GeBi4Te7 (space group P-3m1), +1% biaxial strain in the (0001) plane by vdW-DF-cx → volume per atom 33.6 Å³/atom
Hg2Zn2S3Se (space group P3m1), +2.4% biaxial strain in the (11-20) plane by DFT (PBE) → volume per atom 24.9 Å³/atom
BrK$_{4}$P (space group No. 166) by PET-OMAD-S (machine-learned potential) → shear modulus (VRH average) 6.83 GPa, Young's modulus (Voigt–Reuss–Hill average) 16.82 GPa, second-order elastic constant C$_{11}$ 22.54 GPa, second-order elastic constant C$_{12}$ 7.78 GPa, second-order elastic constant C$_{13}$ 5.47 GPa, second-order elastic constant C$_{33}$ 14.50 GPa
In$_{4}$PSb$_{3}$ (space group No. 25) by DFT-LDA → shear modulus (VRH average) 24.53 GPa, Young's modulus (Voigt–Reuss–Hill average) 63.41 GPa, VRH Poisson's ratio 0.293, empirical-model Hv 3.704 GPa, polycrystalline P-wave velocity 3.841 km/s, S-wave velocity of the polycrystalline material 2.080 km/s
rocksalt europium monotelluride by DFT (PBE) → volume per atom 34.6 Å³/atom; vs measured: volume 35.68 Å³/atom (diffraction)
Ge (germanium) (space group No. 63) by DFT (PBE) → shear modulus (VRH average) 35.04 GPa, Young's modulus (Voigt–Reuss–Hill average) 85.94 GPa, relative energy (diamond lattice taken as zero) 85.43 meV atom⁻¹; vs measured: Ge (Fd-3m): shear modulus 54.8 GPa, Young's modulus 131.6 GPa (isotropic aggregate from single-crystal elastic data)
NaCl-type sodium bromide by r2SCAN meta-GGA → hole effective mass (harmonic mean over directions) 1.045 mₑ
HfTiGe2Si2 (space group C2) by DFT (PBE) → electronic DOS in a window of about ±0.2 eV centered on the Fermi energy 0.338 states/eV per atom
AgInNa$_{2}$O$_{2}$ (space group No. 107) by PBE+D3 → E$_{form}$ -0.89 eV per atom
S$_{3}$Sb$_{4}$SeTe$_{2}$, two-dimensional structure by PBE+D3(BJ) (remark: doubtful) → ionization potential (IP) 5.09 eV
defect chalcopyrite CdGa2Se4 (space group I-4), -3% biaxial strain in the (001) plane, other dimensions held by r2SCAN meta-GGA → average nearest-neighbour interatomic distance 2.431 Å, shortest bond length from Cd to its first coordination sphere 2.617 Å, maximum first-shell Cd–neighbour separation r$_{max}$ 2.617 Å
SnCd2Se2Te (space group P3m1), on the lattice of SnGe2Se2Te by rev-vdW-DF2 → electronic DOS in a window of about ±0.2 eV centered on the Fermi energy 0.142 states/eV per atom
Ba$_{2}$O$_{6}$SnTa (space group No. 123) by rSCAN (remark: doubtful: it includes the strain energy of another functional's geometry) → E$_{form}$ -2.83 eV per atom
PtSiZr (space group No. 216) by HSE06 hybrid DFT → computed lowest direct band-gap energy E$_{dir}$ 2.608 eV
Li$_{3}$SbO$_{4}$ (lithium orthoantimonate) (space group No. 31) by HSE06 hybrid DFT → computed lowest direct band-gap energy E$_{dir}$ 4.383 eV
Bi$_{2}$GeSb$_{2}$Te$_{7}$ (space group No. 156), +2% biaxial strain in the (0001) plane, other dimensions held by DFT-LDA → computed band-gap energy 0.22 eV
CaO$_{2}$Zn (space group No. 156) by DFT (PBEsol) → theoretical density 3.966 g/cm^3, average nearest-neighbour interatomic distance 2.024 Å, cell parameter a 3.506 Å, cell parameter along the c axis 5.405 Å, minimum nearest-neighbour distance for Zn 1.935 Å
MgO (space group Fm-3m), +1.6% biaxial strain in the (111) plane by DFT (PBE) → static dielectric constant ε$_{0}$ 11.7; vs measured: unstrained MgO (periclase, Fm-3m): static permittivity 9.65 (at 1 MHz)
AlAs$_{3}$Ga$_{5}$P$_{3}$ (space group No. 6), +1.2% biaxial strain in the (010) plane by DFT (PBE) → maximum first-shell As–neighbour separation r$_{max}$ 2.512 Å, strain perpendicular to the (010) plane -0.567 %
MoReSe4 (space group P-6m2) by DFT (PBE) → electronic DOS in a window of about ±0.2 eV centered on the Fermi energy 0.614 states/eV per atom
NbSi$_{4}$Ti$_{3}$ (space group No. 47) by r2SCAN meta-GGA → E$_{form}$ -0.48 eV per atom
Al$_{2}$ClN, two-dimensional structure, +3% biaxial strain in its plane by DFT (PBEsol) → CBM depth below vacuum 2.88 eV
HfO$_{5}$Sc$_{2}$ (space group No. 36), -2.4% uniaxial strain along [100] by WC → computed lowest direct band-gap energy E$_{dir}$ 4.779 eV
C$_{2}$TaZr (space group No. 25), -2.25% biaxial strain in the (001) plane, other dimensions held by SevenNet-l3i5 (machine-learned potential) → energy difference ΔE with respect to the unstrained lattice 25.72 meV atom⁻¹, average in-plane stress (tensile positive) -15.87 GPa
Cl$_{6}$K$_{5}$Rb (space group No. 12), +2.25% biaxial strain in the (100) plane, other dimensions held by PBE+D3 → average electron effective mass 0.47 mₑ
BeCd$_{3}$S$_{3}$Se (space group No. 160), +1.5% shear strain between [1-100] and [11-20] by r2SCAN meta-GGA → energy difference ΔE with respect to the unstrained lattice 0.430 meV atom⁻¹, tangential stress 0.393 GPa
γ-N$_{3}$Nb$_{4}$, +3% biaxial strain in the (001) plane by DFT (PBEsol) → volume per atom 12.2 Å³/atom
Ge$_{2}$SSe (space group No. 6), +3% biaxial strain in the (001) plane, other dimensions held by r2SCAN+rVV10 → energy difference ΔE with respect to the unstrained lattice 12.01 meV atom⁻¹, average in-plane stress (tensile positive) 2.602 GPa
Ba$_{4}$GeIn$_{2}$Mg$_{2}$Si$_{3}$ (space group No. 42), +1% uniaxial strain along [001] by r2SCAN meta-GGA → electronic DOS in a window of about ±0.4 eV centered on the Fermi energy 0.421 states/eV per atom, energy difference ΔE with respect to the unstrained lattice 0.817 meV atom⁻¹, tension-positive uniaxial stress 0.845 GPa
C$_{8}$SiSn (space group No. 1), P1 order with 80% unlike pairs by r2SCAN meta-GGA → average electron effective mass 0.44 mₑ
CO$_{4}$Si (space group No. 3), -3.6% biaxial strain in the (010) plane by HSE06@PBE → computed lowest direct band-gap energy E$_{dir}$ 8.843 eV
AgAsAuK$_{4}$Sb (space group No. 8), +1.5% biaxial strain in the (001) plane by DFT (PBEsol) → maximum first-shell Ag–neighbour separation r$_{max}$ 2.674 Å, strain perpendicular to the (001) plane -1.247 %